Computed values

[DFT-r2SCAN] lanthanum zinc oxide (La₂ZnO₂) in #139: phonon-limited resistivity at 300 K along the most conductive direction (r2SCAN, with any spin-orbit correction) = 47.73 μΩ·cm
[anisotropic Eliashberg theory in r²SCAN] gold arsenide (AuAs₂) in #205: r2SCAN superconducting critical temperature from the anisotropic Eliashberg equations = 0.2 K
[Eliashberg theory (on r²SCAN's linear response, with PBEsol's spin-orbit correction)] intermetallic CsHg₃Bi in #63: λ⟨ω²⟩ (r2SCAN, with any SOC correction) = 20 meV², logarithmic moment ω_log of the Eliashberg spectral function at the r2SCAN level, after any spin-orbit correction = 4.0 meV
[DFT-r2SCAN] scandium iron aluminum germanide (Sc₃FeAl₃Ge₂) in #189: bulk modulus K = 103 GPa
[strained cells' levels (r²SCAN, without spin-orbit coupling)] (C₅H₅NBr)(BF₄) in #15: deformation potential Ξ of the conduction band = 0.8 eV
[DFT-r2SCAN] Ta2B in I4/mcm, (312) surface: work function = 4.1 eV
[DFT-HSE06] Zn₂OS in #122: total magnetic moment per atom = 0.0 μB/atom
[r²SCAN+rVV10] BaIBr in Pnma: total magnetic moment per atom = 0.0 μB/atom
[PBEsol, with HSE06's band energies] barium gold sulfide (BaAu₂S₂) in #141: acoustic-mode share of the resistance to electron transport, to the nearest 5 percent = 0.00 %, τm (electrons) = 10 fs, best-axis electron mobility from a full-matrix-element calculation = 52 cm²/Vs, abs(S) at ne = 10¹⁸ cm⁻³ (same model) = 480 uV/K, n-type density-of-states effective mass from HSE06 bands = 0.91 m0, μe ⊥ c (tetragonal, trigonal or hexagonal) = 29 cm²/Vs
[derived from AMSET without the carriers' screening of phonons (r²SCAN's bands fitted to HSE06's, with spin-orbit coupling), and from the phonons' Boltzmann equation (r²SCAN)] gallium aluminum nitride (GaAlN₂) in #33, temperature: 300: peak p-type ZT at 600 K with the lattice thermal conductivity scaled from 300 K = 0.0116
[HSEsol] KNb3O8 in P21/c: volume = 13 Å3/atom [observed: KNb3O8 (Cmcm): volume 14.91 Å³/atom (diffraction)]
[DFT-r2SCAN] BaPbGeO₅ in #15: volume = 15 Å3/atom